First-principles data

compound & space group & system & theory & remark & result & measured \\
\hline
ZrMo3C2N2 & P-3m1 & +2% biaxial strain in the (11-20) plane & r2SCAN & - & length of lattice vector a 2.992 Å; cell length c 11.80 Å; theoretical density 7.965 g/cm3; mean distance to the closest neighbouring atom 2.198 Å; shortest C nearest-neighbour distance 2.153 Å; maximum distance from C to its first-shell neighbors 2.419 Å & - \\
orthorhombic Ti2SiGe & Pmmm & - & LDA & - & lowest zone-centre optic mode frequency (negative when imaginary) 82.80 cm⁻¹ & - \\
monoclinic Zn4S3Te & Cm & - & PBEsol & doubtful & directionally averaged hole effective mass (harmonic mean) 0.325 m₀ & - \\
Cu2O & Pn-3m & +1.2% biaxial strain in the (001) plane & AM05 & - & mean atomic volume 12.7 Å³/atom & unstrained Cu2O (Pn-3m): volume = 12.96 Å³/atom (diffraction) \\